Simulation summary

## Hf2Ge (space group I4/mcm), +1.2% biaxial strain in the (001) plane
PBEsol results
remark: doubtful: the k-mesh, or the interpolation on it, may be too coarse
near-Fermi-level density of states (DOS, window half-width ≈ 0.2 eV): 0.364 states/eV per atom

## Pd2AgSn (space group P-6m2)
r²SCAN+rVV10+SOC results
near-Fermi-level density of states (DOS, window half-width ≈ 0.2 eV): 0.340 states/eV per atom
average electron speed at the Fermi level: 7.000 10⁵ m/s

## fcc elemental silver, at 20 GPa
PBEsol results
near-Fermi-level density of states (DOS, window half-width ≈ 0.2 eV): 0.242 states/eV per atom
average electron speed at the Fermi level: 14.77 10⁵ m/s
Drude ħω_p (rms average over x, y and z): 9.697 eV
(ρλ)_avg over directions: 7.783 10⁻¹⁶ Ω m²
lab value: Ag (Fm-3m) at ambient pressure: plasma energy 9.2 eV (Drude plasma energy)

## In (space group I4/mmm), +1% biaxial strain in the (001) plane
LDA results
near-Fermi-level density of states (DOS, window half-width ≈ 0.2 eV): 0.451 states/eV per atom
average electron speed at the Fermi level: 14.82 10⁵ m/s
Drude ħω_p (rms average over x, y and z): 10.45 eV
Drude plasma frequency for light polarized in the basal plane: 10.55 eV
Drude plasma energy ħω_p along the c axis: 10.23 eV
(ρλ)_avg over directions: 7.188 10⁻¹⁶ Ω m²
lab value: unstrained In (I4/mmm): plasma energy 10.9 eV (unrestricted Drude plus two-Lorentz fit)

## ZrWAlC (space group P-6m2)
revPBE results
near-Fermi-level density of states (DOS, window half-width ≈ 0.2 eV): 0.563 states/eV per atom

## ordered InP0.5Sb0.5 (space group R3m)
LDA results
near-Fermi-level density of states (DOS, window half-width ≈ 0.2 eV): 0.059 states/eV per atom

## WSiC2 (space group P3m1), in the unit cell of WAlC2
optB88-vdW results
near-Fermi-level density of states (DOS, window half-width ≈ 0.2 eV): 0.322 states/eV per atom
average electron speed at the Fermi level: 3.762 10⁵ m/s

## silver subfluoride (Ag2F) (space group P-3m1), uniaxially strained by +2% along [1-100], zero transverse strain
RPBE results
near-Fermi-level density of states (DOS, window half-width ≈ 0.2 eV): 0.134 states/eV per atom
Drude ħω_p (rms average over x, y and z): 4.359 eV
(ρλ)_avg over directions: 25.35 10⁻¹⁶ Ω m²
E_strained − E_unstrained: 1.369 meV per atom
σ (uniaxial, tension positive): 1.357 GPa